Simulation summary

ordered Zr₀.₇₅Ti₀.₂₅S₂, 2D sheet by DFT-PBE => mh* (harmonic average over directions) 0.235 m_e
CoNiCuAl (space group P4mm) by DFT-PBEsol => magnetic moment 0.41 μB per atom
CdPb₅Te₆ (space group C2/m, no. 12) by PET-MAD-S 1.6 (machine-learned potential) => lowest optical phonon frequency at Γ (imaginary shown as negative) 26.44 cm^-1
NaLaTi₂O₆ (sodium lanthanum titanate) (space group I4̄2m, no. 121), +2.4% biaxial strain in the (100) plane by SevenNet-l3i5+D3(BJ) (machine-learned potential) => E_strain 13.19 meV atom⁻¹, direction-averaged in-plane stress σip (positive for tension) 7.329 GPa
CoFeMn₂ (space group P4/mmm, no. 123), +1% uniaxial strain along [001] by MACE-MPA-0 (machine-learned potential) => volume per atom 11.7 Å3/atom
GeSi₃TaTi (space group C2, no. 5), -3.6% biaxial strain in the (100) plane, other dimensions held by DFT-PBE => mean NN distance 2.506 Å, shortest Si nearest-neighbour distance 2.472 Å, longest Si–neighbour distance in the first coordination sphere 3.259 Å
GdZn2Ge (space group Pnma) by PBE+U => formation enthalpy -0.34 eV atom⁻¹
ordered CdSe₀.₅Te₀.₅ (space group P2, no. 3) by DFT-PBE => calculated VBM–CBM gap 0.19 eV
Al₄BN₆Sc (space group P3m1, no. 156) by DFT-PBEsol => formation enthalpy -1.28 eV atom⁻¹
Al₅Cu₃ (space group Pmm2, no. 25), -1.5% uniaxial strain along [001] by DFT-PBE (remark: doubtful) => E_strain 0.521 meV atom⁻¹
As₄La₃Pd₃ (space group I4̄3d, no. 220) by MACE-MPA-0 (machine-learned potential) => formation enthalpy -1.05 eV atom⁻¹
AlGaNP (space group R3m, no. 160), at 4 GPa by DFT-PBE => volume per atom 15.4 Å3/atom
Co3Cu2 (space group P-3m1), +3.6% uniaxial strain along [0001], other dimensions held by DFT-PBEsol => mean density of states in a window of roughly ±0.2 eV centred on EF 0.714 states/eV per atom, spin polarisation of the electronic states near the Fermi level -52.95 %, largest on-site spin moment 1.593 Bohr magnetons, tension-positive uniaxial stress 11.34 GPa
GaInPSb (space group Ima2, no. 46) by DFT-PBE => volume per atom 28.1 Å3/atom
CdMnSe₂ (space group Pm, no. 6), +2% biaxial strain in the (100) plane by DFT-r2SCAN => lattice parameter a 7.215 Å, lattice constant b 4.344 Å, c-axis lattice parameter 7.491 Å, mass per unit volume 4.896 g/cm³, mean NN distance 2.580 Å, shortest Cd nearest-neighbour distance 2.646 Å
CoGeTe₂ (space group C2/m, no. 12) by MACE-MPA-0 (machine-learned potential) (remark: without LO-TO splitting) => ω_max(Γ) 169 cm^-1
ordered Ga₀.₅Al₀.₅N (space group R3m, no. 160), +3% biaxial strain in the (11-20) plane by PBE+D3(BJ) => calculated lowest direct bandgap 2.171 eV
RuCoAl2 (space group Fm-3m) by DFT-PBEsol => volume per atom 12.4 Å3/atom
rhombohedral bismuth triiodide (space group R3̄, no. 148) by PBE+D3 => volume per atom 43.9 Å3/atom [experiment: volume 42.23 Å³/atom (diffraction)]
Al₂LaO₆Sc (space group P4/mmm, no. 123), at 20 GPa by DFT-PBE => volume per atom 9.6 Å3/atom
In₂LuSi (space group P4/mmm, no. 123) by revTPSS (remark: doubtful) => mean density of states in a window of roughly ±0.2 eV centred on EF 0.370 states/eV per atom
Pt3NiGe2Si2 (space group Pm), +2.4% uniaxial strain along [001] by PET-OMat-S (machine-learned potential) => E_strain 3.126 meV atom⁻¹, tension-positive uniaxial stress 2.552 GPa
GeMg₂O₆Si (space group Cc, no. 9), +4.5% shear strain between [100] and [010] by DFT-PBEsol => E_strain 4.005 meV atom⁻¹, shear stress τ 2.454 GPa
TaW (space group Cmme, no. 67), -0.5% biaxial strain in the (100) plane by DFT-r2SCAN => lattice parameter a 3.243 Å, lattice constant b 4.597 Å, c-axis lattice parameter 9.024 Å, mass per unit volume 18.01 g/cm³, mean NN distance 2.738 Å, shortest Ta nearest-neighbour distance 2.777 Å
zinc-blende boron phosphide (space group F4̄3m, no. 216) by GW (G0W0 from PBEsol) => calculated VBM–CBM gap 1.84 eV [experiment: band gap 2.0 eV (adamantine, 300 K)]
AuSn₂ (space group Fm3̄m, no. 225) by DFT-PBEsol (remark: doubtful) => average electron speed at the Fermi level 9.537 10⁵ m/s
La2Zn17 (space group R-3m) by DFT-PBEsol => formation enthalpy -0.27 eV atom⁻¹ [experiment: formation enthalpy -473 kJ/mol (give or take 0.036, at 298 K, by solution calorimetry in tin)]
wurtzite aluminum arsenide (space group P6₃mc, no. 186) by DFT (LDA) => total (electronic + ionic) dielectric constant 11.4 [experiment: AlAs (F-43m): static permittivity 10.06 (300 K, derived from the measured refractive index)]
Ti3C2Si (space group P63/mmc), +1.6% biaxial strain in the (0001) plane, other dimensions held by DFT-r2SCAN => mean density of states in a window of roughly ±0.4 eV centred on EF 0.311 states/eV per atom
Hg₃Zr (space group Pm3̄m, no. 221) by r2SCAN+rVV10 => bulk modulus 100 GPa
Br₃Cl₃Cs₂Te (space group R3m, no. 160) by DFT-PBEsol => formation enthalpy -1.34 eV atom⁻¹
TiSiO₄ (titanium orthosilicate) (space group Cmmm, no. 65) by DFT-PBEsol (remark: doubtful) => total (electronic + ionic) dielectric constant 103.2 [experiment: Ti0.5Si0.5O2 (alloy): static permittivity 23 (sol-gel film calcined at 600 C, 0.5 kHz to 13 MHz, approximate)]